Calculated properties

r2SCAN+U+rVV10 predicts that pyrochlore Lu2V2O7 (Fd-3m, #227) has a net magnetic moment μ of 0.18 μB/atom. As measured, it has a net moment of 0.176 μB/atom (at 5 K, by magnetisation measurements, on a polycrystal).